Computed values

With r2SCAN meta-GGA, we obtain for ErBrF2 [P42/mnm, tetragonal] a V/N of 21.7 Å3/atom. With r²SCAN+rVV10, we obtain for ReS2Br8 [C2/m, monoclinic] a net magnetic moment μ of 0.27 μB/atom. Calculations on KCrF5 [C2/c, monoclinic] with r²SCAN+U yield a formation energy per atom of -2.87 eV atom⁻¹. With HSE06 hybrid DFT, we obtain for famatinite Cu3SbS4 [I-42m] a calculated minimum direct band gap of 0.83 eV, a mass density of 4.64 g/cc and an energy relative to the most stable decomposition products of -39 meV atom⁻¹. In the lab, it shows a band gap of 0.74 eV (famatinite, 298 K) and a density of 4.635 g/cm³ (famatinite, 300 K). Calculations on SmTl [I41/amd, tetragonal] with DFT (PBE) yield a formation energy per atom of -0.31 eV atom⁻¹. With r²SCAN+U, we obtain for CsBi2Fe2O7 [P312, trigonal] a V/N of 17.3 Å3/atom. Calculations on manganese tellurite [P63mc, hexagonal] with r²SCAN+U yield a formation energy per atom of -1.53 eV atom⁻¹. Calculations on Cu2MoSe4 [P-42m, tetragonal] with a Pourbaix diagram (r²SCAN+rVV10, with tabulated energies of ions and oxides) yield a maximum percentage of non-O, non-H atoms lost to dissolution or gas evolution at pH 1 from −0.7 to 0.7 V of 100 %, a volume ratio of oxygen-containing solid products to the parent phase at its least stable potential between −0.7 and 0.7 V at pH 1 of 0.0 and a max. ΔG_pbx (pH 1, −0.7 to 0.7 V) of 0.54 eV atom⁻¹.